Simulation summary

Task: estimate the HSE06 result for sodium monophosphide (space group No. 19).
Answer: theoretical smallest direct band-gap energy E$_g$,dir 1.63 eV

When As2Se3 (phase not stated) is measured, the smallest direct gap is 2.0 eV (single crystal, 300 K, optical absorption).
Task: estimate the HSE06 result for diarsenic triselenide (space group No. 166).
Answer: theoretical smallest direct band-gap energy E$_g$,dir 0.86 eV

Q: What does HSE06 give for antimony(III) azide (space group No. 148)?
A: The theoretical smallest direct band-gap energy E$_g$,dir is 3.64 eV and the theoretical energy gap including spin-orbit interaction is 3.42 eV.

Q: What does HSE06 give for sodium tellurate(VI) (space group No. 60)?
A: The theoretical smallest direct band-gap energy E$_g$,dir is 3.89 eV and the theoretical energy gap including spin-orbit interaction is 3.90 eV.

Q: What does HSE06 give for BaYCuTe3 (space group Cmcm)?
A: The theoretical smallest direct band-gap energy E$_g$,dir is 1.53 eV and the theoretical energy gap including spin-orbit interaction is 0.95 eV.

Q: What does HSE06+D3 give for Hg3ZnTe4 (space group P-43m)?
A: The theoretical smallest direct band-gap energy E$_g$,dir is 0.61 eV, the theoretical energy gap including spin-orbit interaction is 0.30 eV, the calculated density is 7.67 g cm⁻³ and the E$_{compound}$ − E$_{competing}$ phases is 6 meV per atom.

Task: estimate the HSE06 result for CuLuS$_2$ (space group No. 156).
Answer: theoretical smallest direct band-gap energy E$_g$,dir 3.13 eV and theoretical energy gap including spin-orbit interaction 2.40 eV

Task: estimate the HSE06 result for Hg2NpO4 (space group P21/c).
Answer: theoretical smallest direct band-gap energy E$_g$,dir 2.97 eV

Q: What does HSE06 give for CsRb2Sb2Cl9 (space group P-3m1)?
A: The theoretical smallest direct band-gap energy E$_g$,dir is 2.93 eV.

Q: What does r2SCAN+rVV10 give for Al2SbP (space group R3m)?
A: The theoretical smallest direct band-gap energy E$_g$,dir is 0.89 eV.

Experimentally, Dy2O3 (Ia-3) has a band gap of 4.9 eV (optical edge) and a band gap of 5.0 eV.
Task: estimate the HSE06 result for B-type dysprosium sesquioxide (remark: 4f levels left out).
Answer: theoretical smallest direct band-gap energy E$_g$,dir 5.76 eV and theoretical energy gap including spin-orbit interaction 5.54 eV

Task: estimate the HSE06 result for Sr$_3$Ge$_2$O$_7$ (space group No. 139).
Answer: theoretical smallest direct band-gap energy E$_g$,dir 3.94 eV and theoretical energy gap including spin-orbit interaction 3.38 eV

As measured, SnCdLi2Se4 (Pna21) has a band gap of 2.2 eV (powder, diffuse reflectance).
Q: What does HSE06 give for SnCdLi$_2$Se$_4$ (space group No. 33)?
A: The theoretical smallest direct band-gap energy E$_g$,dir is 2.51 eV and the theoretical energy gap including spin-orbit interaction is 2.37 eV.

Q: What does HSE06 give for InMg$_2$AgS$_4$ (space group No. 8)?
A: The theoretical smallest direct band-gap energy E$_g$,dir is 1.72 eV.

Task: estimate the HSE06 result for ZnAg$_2$SiSe$_4$ (space group No. 7).
Answer: theoretical smallest direct band-gap energy E$_g$,dir 2.07 eV, calculated density 5.29 g cm⁻³ and E$_{compound}$ − E$_{competing}$ phases -5 meV per atom

In the lab, CaSnO3 (Pnma) shows an optical gap of 4.44 eV (at an unstated temperature).
Task: estimate the HSE06 result for calcium metastannate (space group No. 62).
Answer: theoretical smallest direct band-gap energy E$_g$,dir 4.28 eV and theoretical energy gap including spin-orbit interaction 4.18 eV

Task: estimate the HSE06 result for Sn$_3$Na$_4$S$_8$ (space group No. 15).
Answer: theoretical smallest direct band-gap energy E$_g$,dir 2.85 eV and theoretical energy gap including spin-orbit interaction 2.76 eV

Q: What does HSE06 give for In$_2$SiTe (space group No. 122)?
A: The theoretical smallest direct band-gap energy E$_g$,dir is 1.10 eV and the theoretical energy gap including spin-orbit interaction is 0.94 eV.

In experiments on In2S3 (I41/amd), the band gap is 2.1 eV. In experiments on In2S3 (β, I41/amd), the density is 4.63 g/cm³ (300 K). In experiments on In2S3 (β, tetragonal, spinel type, I41/amd), the smallest direct gap is 2.03 eV.
Task: estimate the HSE06 result for corundum-type diindium trisulfide.
Answer: theoretical smallest direct band-gap energy E$_g$,dir 1.70 eV, theoretical energy gap including spin-orbit interaction 1.46 eV, calculated density 4.89 g cm⁻³ and E$_{compound}$ − E$_{competing}$ phases 33 meV per atom

Task: estimate the HSE06 result for Bi2SeS2 (space group Pnma).
Answer: theoretical smallest direct band-gap energy E$_g$,dir 1.90 eV and theoretical energy gap including spin-orbit interaction 1.23 eV

Q: What does HSE06 give for ZnInPS (space group R3m)?
A: The theoretical smallest direct band-gap energy E$_g$,dir is 1.68 eV, the theoretical energy gap including spin-orbit interaction is 1.63 eV, the calculated density is 4.37 g cm⁻³ and the E$_{compound}$ − E$_{competing}$ phases is 64 meV per atom.

Task: estimate the HSE06 result for TaZnO$_4$ (space group No. 2).
Answer: theoretical smallest direct band-gap energy E$_g$,dir 4.55 eV

Q: What does HSE06 give for Sc$_2$LuN$_3$ (space group No. 164)?
A: The theoretical smallest direct band-gap energy E$_g$,dir is 1.80 eV, the calculated density is 7.07 g cm⁻³ and the E$_{compound}$ − E$_{competing}$ phases is 27 meV per atom.

Task: estimate the HSE06 result for ScLi$_3$O$_3$ (space group No. 148).
Answer: theoretical smallest direct band-gap energy E$_g$,dir 6.75 eV

Task: estimate the HSE06 result for BaPdSe$_2$O$_6$ (space group No. 15).
Answer: theoretical smallest direct band-gap energy E$_g$,dir 3.77 eV

Q: What does HSE06 give for Sr2BeN2 (space group I4/mmm)?
A: The theoretical smallest direct band-gap energy E$_g$,dir is 1.83 eV and the theoretical energy gap including spin-orbit interaction is 1.79 eV.

Q: What does HSE06 give for GeIr2O6 (space group C2/m)?
A: The theoretical smallest direct band-gap energy E$_g$,dir is 0.98 eV.

Task: estimate the HSE06 result for C2O2N2Br2 (space group P21/c).
Answer: theoretical smallest direct band-gap energy E$_g$,dir 3.59 eV

Task: estimate the HSE06 result for Hg$_3$MgS$_4$ (space group No. 215).
Answer: theoretical smallest direct band-gap energy E$_g$,dir 1.33 eV, calculated density 6.24 g cm⁻³ and E$_{compound}$ − E$_{competing}$ phases 10 meV per atom

When Y2O3 (cubic, Ia-3) is measured, the band gap is 5.6 eV.
Task: estimate the HSE06 result for hexagonal yttrium sesquioxide (space group No. 164).
Answer: theoretical smallest direct band-gap energy E$_g$,dir 6.03 eV

Experimentally, MoLa2O6 (I41/acd) has an optical gap of 3.65 eV (at an unstated temperature, by reflection spectroscopy, on a powder).
Task: estimate the HSE06 result for MoLa$_2$O$_6$ (space group No. 142).
Answer: theoretical smallest direct band-gap energy E$_g$,dir 4.06 eV

Measurements on K2TiO3 (Cmcm) find a density of 3.1 g/cm³.
Task: estimate the HSE06 result for K2TiO3 (space group Cmcm).
Answer: theoretical smallest direct band-gap energy E$_g$,dir 5.28 eV, calculated density 3.02 g cm⁻³ and E$_{compound}$ − E$_{competing}$ phases -33 meV per atom